Calculated properties

Formula  Symmetry  Case  Method  Remark  Result  experimental value
WTaS2Se2  P3m1  external pressure of 2 GPa  PBE+D3(BJ)  -  a-axis length 3.268 angstrom; lattice parameter c 12.10 angstrom; ρ_calc 8.708 g/cm^3; average nearest-neighbor distance 2.472 angstrom; shortest bond length from Se to its first coordination sphere 2.539 angstrom; maximum first-shell bond length around selenium 2.572 angstrom  -
BiNbO4  Pnna  +4.5% shear strain between [100] and [010]  DFT-r2SCAN  -  calculated lowest direct band-gap energy E_dir 3.613 eV  unstrained BiNbO4 (P-1): band gap = 3.36 eV (powder, diffuse reflectance)
MnVB4  Pmmm  -  DFT (LDA)  -  calculated band gap 0.0 eV  -
MgB2ZrO6  R-3  on the lattice of MgB2TiO6  DFT-PBEsol  -  average nearest-neighbor distance 1.505 angstrom; ⟨d_NN⟩ (Zr site, 6-fold coordination) 2.069 angstrom  -
Ge2Ga2Se5  P-3m1  -  rev-vdW-DF2  -  ρ_calc 5.685 g/cm^3; average nearest-neighbor distance 2.646 angstrom; a-axis length 3.825 angstrom; lattice parameter c 15.66 angstrom; mean first-shell distance ⟨R⟩ for the Se site 2.722 angstrom  -
ordered Hf0.5Zr0.5Se2  P-3m1  biaxially strained by +1% in the (0001) plane  PET-OMAD-S+D3(BJ) (machine-learned potential)  -  elastic strain energy 1.686 meV atom⁻¹; mean biaxial stress (tension positive) 1.196 GPa  -
ordered Mg0.2Zn0.8O  R3m  biaxially strained by +1% in the (10-10) plane  MACE-MPA-0 (machine-learned potential)  -  mean atomic volume 13 Å³ per atom  -
CoFeBaAs2  I-4m2  biaxially strained by -2% in the (001) plane  DFT-PBE  -  ε_⊥ (normal to the (001) plane) 2.134 %  -
Nb3As  Pm-3n  [001]–[110] shear strain: +3.38%  DFT-PBE  -  calculated band gap 0.0 eV  unstrained Nb3As (Ti3P type, P42/n): band gap = 0 eV (a metal, no gap)
AlY2InN4  P3m1  biaxially strained by -0.5% in the (0001) plane  DFT (LDA)  -  conduction-band effective mass 0.18 m₀  -
ZnCdLi2P2  R3m  uniaxially strained by -3% along [1-100]  PBE+D3  -  harmonic average of the effective mass of holes over crystal directions 0.216 m₀  -
ideal beta-cristobalite GeO2  -  -  DFT-PBE  -  mean atomic volume 21 Å³ per atom  GeO2 (P42/mnm): volume = 9.23 Å³/atom (diffraction)
4H-SiC  P63mc  biaxially strained by +1% in the (10-10) plane  PBE0@PBE  -  calculated lowest direct band-gap energy E_dir 4.978 eV  unstrained SiC (cubic, F-43m): smallest direct gap = 6.0 eV (300 K)
berlinite AlPO4  P3121  [1-100]–[11-20] shear strain: +3.6%  PET-OMAD-S (machine-learned potential)  -  elastic strain energy 1.360 meV atom⁻¹; shear stress σ_s 0.950 GPa  -
ideal beta-cristobalite SiO2  -  +3.6% [001] uniaxial strain, lateral dimensions fixed  DFT-PBEsol  doubtful  harmonic average of the effective mass of holes over crystal directions 1.401 m₀  -
Nb3Ta2TiN6  P3m1  -  DFT-r2SCAN  -  a-axis length 2.941 angstrom; lattice parameter c 17.09 angstrom; ρ_calc 10.02 g/cm^3; average nearest-neighbor distance 2.210 angstrom; shortest bond length from Ta to its first coordination sphere 2.199 angstrom; maximum first-shell bond length around tantalum 2.230 angstrom  -
AgAu3Pd2  C2/m  biaxially strained by +0.5% in the (001) plane  SevenNet-l3i5 (machine-learned potential)  -  elastic strain energy 0.424 meV atom⁻¹; mean biaxial stress (tension positive) 0.781 GPa  -
InGaNSb  P3m1  -  PET-OMAD-S (machine-learned potential)  without LO-TO splitting  highest phonon wavenumber at q = 0 (without LO–TO splitting) 674 cm-1  -
TiTa2CN2  Pm  -  DFT-r2SCAN  -  ρ_calc 11.01 g/cm^3; average nearest-neighbor distance 2.086 angstrom; a-axis length 5.083 angstrom; cell parameter along the b axis 2.904 angstrom; lattice parameter c 5.250 angstrom; angle β between the conventional lattice vectors a and c 118.9 deg  -
PtTiZr2Si4  Pm  -3% biaxial strain in (001), no Poisson relaxation  DFT-r2SCAN  -  elastic strain energy 33.50 meV atom⁻¹; mean biaxial stress (tension positive) -11.25 GPa  -
α-HGaO2  Pnma  uniaxially strained by +0.75% along [010]  DFT-PBEsol  -  calculated lowest direct band-gap energy E_dir 3.602 eV  HGaO2 (α, orthorhombic, Pnma): optical gap = 5.27 eV (direct allowed, sol-gel film on quartz annealed at 300 C, UV-VIS absorption)
tetragonal perovskite TiPbO3  -  -3.6% biaxial strain in (110), no Poisson relaxation  DFT-HSE06  -  calculated lowest direct band-gap energy E_dir 3.761 eV  -
TaZrHfN3  P3m1  -  LAK  doubtful: it includes the strain energy of another functional's geometry  formation energy per atom -1.5 eV/atom  -
Zn3CuO4  P3m1  -  DFT-PBEsol  -  mean atomic volume 12 Å³ per atom  -
demicheleite-(Cl) (BiSCl)  Pnma  -  PET-OMAD-S+D3(BJ) (machine-learned potential)  -  mean atomic volume 24 Å³ per atom  volume = 25.33 Å³/atom (diffraction)
PtSnS2Te2  P2/m  biaxially strained by -1.5% in the (001) plane  TPSS  -  density of states N(E) averaged over approximately E_F ± 0.2 eV 0.244 states/eV per atom  -
zinc-blende CdSe  F-43m  -  PET-OMat-S+D3(BJ) (machine-learned potential)  -  longitudinal sound velocity v_l (polycrystalline) 3.530 km/s; transverse acoustic velocity v_T in polycrystalline form 1.614 km/s; θ_D from the mean sound velocity 176.9 K  CdSe (P63mc): longitudinal speed of sound = 3.68 km/s (polycrystal, 295 K, ultrasonic pulse-echo), transverse speed of sound = 1.54 km/s (single crystal, 300 K, piezoelectrically active shear mode), Debye temperature = 181 K
ZrTi3CrN5  I4mm  biaxially strained by -1.6% in the (001) plane  DFT-PBEsol  -  a-axis length 2.984 angstrom; lattice parameter c 21.39 angstrom; ρ_calc 6.222 g/cm^3; average nearest-neighbor distance 2.059 angstrom; shortest bond length from Ti to its first coordination sphere 2.002 angstrom; maximum first-shell bond length around titanium 2.277 angstrom  -
WSeTe  P-6m2  -  PET-MAD-S 1.6+D3(BJ) (machine-learned potential)  -  formation energy per atom -0.3 eV/atom  -
Sn3TiS8  -  ultrathin sheet  DFT-r2SCAN  -  calculated band gap 0.8 eV  -
L10 NiPd  -  -  EAM (force field)  -  Voigt–Reuss–Hill shear modulus 49.44 GPa; modulus of elasticity (Hill average) 134.1 GPa; elastic constant C11 227.1 GPa; elastic constant C12 94.85 GPa; elastic constant C13 140.9 GPa; elastic constant C33 188.5 GPa  -
TaAlSr2O6  P4/mmm  +1.5% biaxial strain in (001), no Poisson relaxation  DFT-r2SCAN  doubtful  harmonic average of the effective mass of holes over crystal directions 1.294 m₀  -